{"compound": "K3NaB3N3", "space_group": "P3", "system": "compare: mixture", "method": "LDA", "V0 (LDA) [Å³ per atom]": 28.25, "LDA-calculated formation enthalpy ΔHf at 0 K [eV/atom]": -0.861}
{"compound": "breithauptite (NiSb)", "space_group": "P63/mmc", "system": "compare: elements", "method": "LDA", "V0 (LDA) [Å³ per atom]": 16.38, "LDA-calculated formation enthalpy ΔHf at 0 K [eV/atom]": -0.325, "experimental value": "volume = 17.28 Å³/atom (diffraction), formation enthalpy = -66.2 kJ/mol, or -0.343 eV/atom (NiAs type, 298 K)"}
{"compound": "PdHgPb", "space_group": "F-43m, cubic", "system": "compare: mixture", "method": "LDA", "V0 (LDA) [Å³ per atom]": 22.22, "LDA-calculated formation enthalpy ΔHf at 0 K [eV/atom]": -0.172}
{"compound": "PtCu3", "space_group": "Pm-3m, cubic", "system": "compare: elements", "method": "LDA", "V0 (LDA) [Å³ per atom]": 11.95, "LDA-calculated formation enthalpy ΔHf at 0 K [eV/atom]": -0.128, "experimental value": "formation enthalpy = -43.19 kJ/mol (powder, direct synthesis calorimetry)"}
{"compound": "SrGeS2", "space_group": "P2_1/m, monoclinic", "system": "compare: mixture", "method": "LDA", "V0 (LDA) [Å³ per atom]": 27.63, "LDA-calculated formation enthalpy ΔHf at 0 K [eV/atom]": -1.242}
{"compound": "Be2SiS4", "space_group": "I-42m, tetragonal", "system": "compare: mixture", "method": "LDA", "V0 (LDA) [Å³ per atom]": 16.15, "LDA-calculated formation enthalpy ΔHf at 0 K [eV/atom]": -0.915}
{"compound": "ordered Rb0.5K0.5Sn2", "space_group": "F-43m, cubic", "system": "compare: mixture", "method": "LDA", "V0 (LDA) [Å³ per atom]": 29.62, "LDA-calculated formation enthalpy ΔHf at 0 K [eV/atom]": -0.239}
{"compound": "SrPtGe", "space_group": "Pnma, orthorhombic", "system": "compare: structure", "method": "LDA", "V0 (LDA) [Å³ per atom]": 20.37, "LDA-calculated formation enthalpy ΔHf at 0 K [eV/atom]": -0.855}